monoclinic HgN₃ (P2₁/c, No. 14)
functional: r2SCAN meta-GGA
non-SOC r2SCAN band gap: 2.47 eV

NaLiO (P4/nmm)
functional: r2SCAN meta-GGA
non-SOC r2SCAN band gap: 4.22 eV

orthorhombic NbAlO₄ (Pbcn, No. 60)
functional: r2SCAN meta-GGA
non-SOC r2SCAN band gap: 3.20 eV

rhombohedral Tl₂TiI₆O₁₈ (R3̄, No. 148)
functional: r2SCAN meta-GGA
non-SOC r2SCAN band gap: 2.90 eV

trigonal HgKSbBr₆ (P312, No. 149)
functional: r2SCAN meta-GGA
non-SOC r2SCAN band gap: 2.22 eV

orthorhombic Ca₃N₂ (Pbcn, No. 60)
functional: r2SCAN meta-GGA
non-SOC r2SCAN band gap: 1.80 eV
measured: Ca3N2 (α, anti-bixbyite, Ia-3): band gap 1.55 eV

trigonal Au₆RbCs₃S₅ (P31m, No. 157)
functional: r2SCAN meta-GGA
non-SOC r2SCAN band gap: 2.51 eV

orthorhombic WBa₃N₄ (Pnma, No. 62)
functional: r2SCAN meta-GGA
non-SOC r2SCAN band gap: 2.47 eV

cubic K₆O₉S₂ (Fm3̄m, No. 225)
functional: r2SCAN meta-GGA
non-SOC r2SCAN band gap: 2.79 eV

triclinic SnKS₃ (P1̄, No. 2)
functional: r2SCAN meta-GGA
non-SOC r2SCAN band gap: 1.62 eV

K2NiF4-type Cs2CdCl4 (I4/mmm)
functional: r2SCAN meta-GGA
non-SOC r2SCAN band gap: 3.85 eV
measured: Cs2CdCl4 (Ruddlesden-Popper n=1, I4/mmm): optical gap 4.91 eV (nanostructure, 11 nm, diffuse reflectance UV-vis)

tetragonal AgK₄F₅ (I4/m, No. 87)
functional: r2SCAN meta-GGA
non-SOC r2SCAN band gap: 3.33 eV

triclinic LaBO₃ (P1̄, No. 2)
functional: r2SCAN meta-GGA
non-SOC r2SCAN band gap: 5.31 eV

triclinic Pt₃Ba₄O₉ (P1, No. 1)
functional: r2SCAN meta-GGA
non-SOC r2SCAN band gap: 2.09 eV

tetragonal CdRb₂CsH₅ (I4/mcm, No. 140)
functional: r2SCAN meta-GGA
non-SOC r2SCAN band gap: 3.19 eV

monoclinic K₂LuCO₇P (P2₁/m, No. 11)
functional: r2SCAN meta-GGA
non-SOC r2SCAN band gap: 5.06 eV

cubic SnK₆I₈ (Fm3̄m, No. 225)
functional: r2SCAN meta-GGA
non-SOC r2SCAN band gap: 3.28 eV

orthorhombic Pb₂HF₅ (Cmcm, No. 63)
functional: r2SCAN meta-GGA
non-SOC r2SCAN band gap: 4.50 eV

monoclinic NaNH₃I (P2₁/m, No. 11)
functional: r2SCAN meta-GGA
non-SOC r2SCAN band gap: 4.14 eV

orthorhombic Ag₅PS₄Br₂ (Amm2, No. 38)
functional: r2SCAN meta-GGA
non-SOC r2SCAN band gap: 1.74 eV

orthorhombic Ca₃LiP₂H (Pnma, No. 62)
functional: r2SCAN meta-GGA
non-SOC r2SCAN band gap: 1.93 eV

tetragonal LaBaS₂F (P4/nmm, No. 129)
functional: r2SCAN meta-GGA
non-SOC r2SCAN band gap: 0.80 eV

monoclinic LaSBr (P2₁/c, No. 14)
functional: r2SCAN meta-GGA
non-SOC r2SCAN band gap: 3.05 eV

rhombohedral Ca₇SeCl₁₂ (R3̄, No. 148)
functional: r2SCAN meta-GGA
non-SOC r2SCAN band gap: 4.97 eV